Computed values

crystal	symmetry	measured	theory	result
rhombohedral Na2LiAsBr6	R3, rhombohedral	-	r²SCAN + SOC	valence spin splitting 20 meV; conduction spin splitting 22 meV; conduction spin splitting coefficient α 0.16 eV Å
Sc3RuGe3	C2/m	-	r2SCAN meta-GGA	nearest neighbours (Ru–Ge) 2.37 Å; nearest neighbours (Ge–Ge) 2.54 Å; nearest neighbours (Sc–Ge) 2.78 Å
orthorhombic V2Co3Ni3	Pmmm, orthorhombic	-	r²SCAN + SOC	orbital moments (spins along b, V) -0.015 μB; orbital moments (spins along a, V) -0.014 μB
T′-La2PdO4	I4/mmm, tetragonal	-	r2SCAN meta-GGA	interband ε2 (0.5 eV) 0.07; interband ε2 (0.75 eV) 0.04; interband ε2 (1 eV) 0.19; interband ε2 (1.25 eV) 0.85; interband ε2 (1.5 eV) 2.0; interband ε2 (2 eV) 0.92
trigonal BaCaVF6	P-31c, trigonal	-	r²SCAN+U	other spins edge below the valence band top 5.16 eV; other spins edge above the conduction band bottom 0.19 eV
tetragonal SrRu2B2	I4/mmm, tetragonal	-	r2SCAN meta-GGA	interband ε2 (0.5 eV) 28; interband ε2 (0.75 eV) 13; interband ε2 (1 eV) 8.5; interband ε2 (1.25 eV) 6.5; interband ε2 (1.5 eV) 7.9; interband ε2 (2 eV) 8.2
LiBC2O4F2·2H2O	P21/c	-	r²SCAN+rVV10	mean electron mass 6.50 electron masses
hexagonal Cr5Ge3C	P63/mcm, hexagonal	-	r2SCAN meta-GGA	electrons per atom (filled shells, Cr 3d) 5.1; band centre from the Fermi level (filled shells, Cr 3d) -2.29 eV; electrons per atom (filled shells, Ge 4s) 1.3; band centre from the Fermi level (filled shells, Ge 4s) -9.63 eV; electrons per atom (filled shells, Ge 4p) 3.0; band centre from the Fermi level (filled shells, Ge 4p) -3.91 eV
orthorhombic Ni2Al	Pnma, orthorhombic	-	r2SCAN meta-GGA	absorption of a small sphere in water (400 to 700 nm) 23 μm²/μm³; absorption of a small sphere in water (700 to 1350 nm) 4.3 μm²/μm³
Pd2CuAl4	P4/mmm	-	r2SCAN meta-GGA	nearest neighbours (Pd–Al) 2.55 Å; nearest neighbours (Cu–Al) 2.61 Å
orthorhombic BaSrMnS3	Cmcm, orthorhombic	-	r²SCAN+rVV10	largest spin moment within a sphere 4.03 μB
tetragonal CeFe2Ge2	I4/mmm, tetragonal	-	r2SCAN meta-GGA	mean interband ε2 from 800 to 2500 nm 38
monoclinic La6CO2N3	C2/m, monoclinic	-	r2SCAN meta-GGA	calculated band gap 0.00 eV
tetragonal NpAs2	P4/nmm, tetragonal	volume 20.95 Å³/atom (diffraction)	r2SCAN meta-GGA	volume 22.0 Å³ per atom
monoclinic TaSeBr	C2/m, monoclinic	-	r²SCAN+rVV10	states at the Fermi level per eV per atom of its element (Ta 5d) 0.68; states at the Fermi level per eV per atom of its element (Se 4p) 0.12; states at the Fermi level per eV per atom of its element (Br 4p) 0.075
tetragonal HfRu2Zn	P4/mmm, tetragonal	-	r2SCAN meta-GGA	electrons per atom (filled shells, Hf 5d) 2.9; band centre from the Fermi level (filled shells, Hf 5d) -2.45 eV; electrons per atom (filled shells, Ru 4d) 7.6; band centre from the Fermi level (filled shells, Ru 4d) -1.94 eV; electrons per atom (filled shells, Zn 3d) 9.9; band centre from the Fermi level (filled shells, Zn 3d) -6.85 eV
tetragonal Sn5SbSe4	I4/m, tetragonal	-	r²SCAN+rVV10	unscreened plasma energy of free electrons 3.24 eV; least unscreened plasma energy over polarisations 2.98 eV; lowest plasmon 15.50 eV; sunlight absorbed by an opaque piece 39 %; daylight through a 10 nm film 10 %; width of hyperbolic range 0.00 eV
orthorhombic Ag3SbTe4	Pmn21, orthorhombic	-	r²SCAN+rVV10	energy of formation 0.00 eV per atom
rhombohedral Sc2GeSe	R-3m, rhombohedral	-	r2SCAN meta-GGA	electrons per atom (filled shells, Se 4p) 4.8; band centre from the Fermi level (filled shells, Se 4p) -4.20 eV
SrTiRhP2	I-4m2	-	r2SCAN meta-GGA	permittivity at 633 nm (ε1) 8.8; permittivity at 633 nm (ε2) 8.8
orthorhombic BaLaZn10	Pmmm, orthorhombic	-	r2SCAN meta-GGA	interband ε2 (0.5 eV) 63; interband ε2 (0.75 eV) 46; interband ε2 (1 eV) 32; interband ε2 (1.25 eV) 34; interband ε2 (1.5 eV) 34; interband ε2 (2 eV) 32
tetragonal Ra3Hf2Se7	I4/mmm, tetragonal	-	r²SCAN+rVV10	mean Bader basin volume (Ra) 32.3 Å³; mean Bader basin volume (Hf) 12.8 Å³; mean Bader basin volume (Se) 34.8 Å³
tetragonal MgZrAu2	P4/mmm, tetragonal	-	r2SCAN meta-GGA	interband ε2 (0.5 eV) 42; interband ε2 (0.75 eV) 33; interband ε2 (1 eV) 33; interband ε2 (1.25 eV) 23; interband ε2 (1.5 eV) 13; interband ε2 (2 eV) 11
CsSi3O6(OH)	P212121	-	r2SCAN meta-GGA	mean electron mass 0.49 electron masses
Pt2Zn11	I-43m	-	r2SCAN meta-GGA	absorption of a small sphere in water (400 to 700 nm) 8.9 μm²/μm³; absorption of a small sphere in water (700 to 1350 nm) 2.9 μm²/μm³
tetragonal Rb2TcBr4Cl2	I4/mmm, tetragonal	-	r²SCAN+rVV10	electron density of states mass 3.4 m_e; effective density of conduction states at 300 K 1.6e+20 per cm³; distance to the next conduction band of its spin 0.03 eV; hole mass 1.4 m_e; hole density of states mass 3.0 m_e; effective density of valence states at 300 K 1.3e+20 per cm³
tetragonal RbBa2Mn2F11	I4/mmm, tetragonal	-	r²SCAN+U	electrons per atom (filled shells, Rb 4p) 6.0; band centre from the valence band top (filled shells, Rb 4p) -9.09 eV; electrons per atom (filled shells, Ba 5p) 6.0; band centre from the valence band top (filled shells, Ba 5p) -10.91 eV; electrons per atom (filled shells, Mn 3d) 4.8; band centre from the valence band top (filled shells, Mn 3d) -3.74 eV
monoclinic PtIn5	P21/m, monoclinic	-	r2SCAN meta-GGA	resistivity times mean free path along worst axis 17.9 ×10⁻¹⁶ Ω m²
C12H11IN2S	Cc	-	r²SCAN+rVV10	nearest neighbours (C–H) 1.08 Å; nearest neighbours (C–N) 1.33 Å; nearest neighbours (C–C) 1.35 Å; nearest neighbours (C–S) 1.71 Å; nearest neighbours (H–I) 2.85 Å
L21 Co2MnSi	-	-	r2SCAN meta-GGA	interband ε2 (0.5 eV) 29; interband ε2 (0.75 eV) 12; interband ε2 (1 eV) 8.9; interband ε2 (1.25 eV) 8.4; interband ε2 (1.5 eV) 7.0; interband ε2 (2 eV) 9.3
trigonal YGaIrO6	P-31c, trigonal	-	r2SCAN meta-GGA	gap slope with pressure -4.4 meV/GPa; calculated gap slope with log volume 0.70 eV; calculated least direct gap slope with log volume 0.91 eV; log moment slope with log volume 0.12; hydrostatic bulk modulus 157 GPa
C13H11ClCuN3	Cmc21	-	r²SCAN+rVV10 shifted to the HSE06 gap	refractive index at 589 nm (along a) 2.81; refractive index at 589 nm (along b) 2.03; refractive index at 589 nm (along c) 1.70